r2SCAN+rVV10 gives PdKGe [C2/m, monoclinic] a net spin moment of 0.00 Bohr magnetons per atom.
DFT (r2SCAN) predicts that NaAlF4 [Cmcm] has a cell volume per atom of 11.7 Å³ per atom. Measurements on NaAlF4 (Cmcm) find a volume of 11.86 Å³/atom (293 K, diffraction).
r2SCAN gives GaAs with 50% GaP, doped with 10^18.1 cm⁻³ Mg, grown at 1000 °C with anion share 0.8 and 10^−2 bar of hydrogen, annealed at 500 °C (remark: in holes, at the solubility limit) a doping limit in cm⁻³ (log10) of 19.69.
an optimally tuned hybrid with spin-orbit coupling predicts that Ruddlesden-Popper TiSr2O4 has a computed energy gap of 4.04 eV. As measured, TiSr2O4 (I4/mmm) has a band gap of 3.5 eV (powder, UV-Vis against BaSO4).